Computed values

[DFT-PBE] ZrVC (space group P4/nmm): atomic volume = 13.6 Å^3/atom
[r²SCAN+D4] HgSCNCl (space group Pnma): atomic volume = 21.6 Å^3/atom
[DFT-r2SCAN] GaOs₆B₃ (space group P6₃/mmc): atomic volume = 11.8 Å^3/atom
[DFT-r2SCAN] ZnPtPa (space group P6₃/mmc): atomic volume = 19.0 Å^3/atom
[DFT-HSE06] CuCa₂O₂Cl₂ (space group I4/mmm): atomic volume = 16.6 Å^3/atom [experimental value: volume 15.99 Å³/atom (diffraction)]
[DFT-r2SCAN] AuSr₃ (space group R3̄): atomic volume = 46.4 Å^3/atom
[r²SCAN+U] Fe₄F₁₃ (space group C2/m): atomic volume = 12.8 Å^3/atom
[DFT-r2SCAN] OsGaSrO₅ (space group C2/c): atomic volume = 13.1 Å^3/atom
[DFT-r2SCAN] Gd2Hf2O7 (space group Fd-3m): atomic volume = 13.3 Å^3/atom
[DFT-r2SCAN] TaAgO₃ (space group P6̄2m): atomic volume = 14.3 Å^3/atom [experimental value: TaAgO3 (R3c): volume 12.10 Å³/atom (diffraction)]
[DFT-r2SCAN] Be₂NaCsF₆ (space group I4/mmm): atomic volume = 15.6 Å^3/atom
[DFT-PBE] Li3GeBO5 (space group P21): atomic volume = 9.3 Å^3/atom
[DFT-r2SCAN] Al₂GaNi₄Si (space group P4/mmm): atomic volume = 11.5 Å^3/atom
[DFT-r2SCAN] cubic Ca₂Ge: atomic volume = 30.7 Å^3/atom [experimental value: Ca2Ge (P63mc): volume 31.39 Å³/atom (diffraction)]
[DFT-PBE] NiMnGe (space group P4/nmm): atomic volume = 13.2 Å^3/atom
[DFT-r2SCAN] cubic PbBaO₃ (space group Pm3̄m): atomic volume = 15.8 Å^3/atom [experimental value: PbBaO3 (C2/m): volume 15.47 Å³/atom (diffraction)]
[DFT-PBE] PtNiY₂O₆ (space group P2₁/c): atomic volume = 11.7 Å^3/atom
[DFT-r2SCAN] Cd₃PrAs₃ (space group P6₃/mmc): atomic volume = 26.2 Å^3/atom
[DFT-PBE] fluorite-type TiH₂: atomic volume = 7.2 Å^3/atom [experimental value: volume 7.42 Å³/atom (diffraction)]
[DFT-PBE] BaCl₃ (space group R3̄m): atomic volume = 27.2 Å^3/atom
[DFT-r2SCAN] IrCo₂TaH (space group Pmma): atomic volume = 10.7 Å^3/atom
[DFT-r2SCAN] TlZnK₄P₃ (space group P6̄): atomic volume = 31.0 Å^3/atom
[r²SCAN+rVV10] InHgCuI₆ (space group Cc): atomic volume = 43.5 Å^3/atom
[DFT-r2SCAN] Cu₈Ge₂S₉ (space group I4̄m2): atomic volume = 17.9 Å^3/atom
[DFT-r2SCAN] PtYP (space group P6₃/mmc): atomic volume = 19.0 Å^3/atom
[HSEsol] BaHg3S4 (space group I222): atomic volume = 26.0 Å^3/atom
[DFT-PBE] K4MgAs2 (space group P-4m2): atomic volume = 31.2 Å^3/atom
[r²SCAN+U+rVV10] WF₃ (space group Fd3̄m): atomic volume = 21.2 Å^3/atom
[DFT-r2SCAN] KN2 (space group I4/mmm): atomic volume = 18.5 Å^3/atom
[DFT-r2SCAN] Rh₃Cr (space group P6₃/mmc): atomic volume = 13.5 Å^3/atom
[DFT-r2SCAN] CuRb₂F₄ (space group I4/mmm): atomic volume = 16.8 Å^3/atom
[DFT-PBE] BiPbO₂Br (space group Cmcm): atomic volume = 21.7 Å^3/atom